formula	space group	system	measured	method	remark	result
BaZrS3	P3m1	(11-20) surface, 6.7 Å film	bulk BaZrS3 (Pnma): band gap = 1.78 eV (powder, diffuse reflectance)	HSE06@PBE	-	theoretical band-gap energy 2.88 eV
Ru₂CoAl₃(100) surface	Cmmm, No. 65	8.3-Å-thick slab	-	PBEsol	-	work function φ 4.82 eV
LaOBiTe2	P4/nmm	-	-	MACE-MPA-0 (machine-learned potential)	-	E_f -1.64 eV atom⁻¹
In₄P₃As	I4̄2m, No. 121	Te_P defect (site 1 of 2), 1 of 12 replaced	-	PBEsol	-	theoretical largest E_g near the Fermi energy 0.227 eV; theoretical energy separation between the highest filled and lowest empty states 0.000 eV
Zr₂GeSiO₈	Cmm2, No. 35	neutral V_O defect (site 3 of 4), 24-atom supercell, elemental reference states	-	LDA	doubtful: it includes the strain energy of another functional's geometry	formation enthalpy 5.01 eV
Zr₂Ti₂NbN₅(010) surface	Immm, No. 71	6.6-Å-thick slab	-	PBEsol	-	work function φ 2.65 eV
ZnCd₃Te₂Se₂	Cmm2, No. 35	-	-	LDA	-	hole effective mass (harmonic mean over directions) 0.127 m_0; Hill shear modulus 17.94 GPa; Young's modulus (Voigt–Reuss–Hill average) 48.45 GPa; maximum zone-centre phonon frequency ω_max of the modelled cell 194.7 cm⁻¹; mixing energy relative to ZnCd₃Te₄ and ZnCd₃Se₄ in the P4̄3m structure 16.19 meV atom⁻¹
LaPd2Sb2	P4/nmm	-	-	LDA	-	mean density of states in a window of roughly ±0.4 eV centred on E_F 0.412 states/eV per atom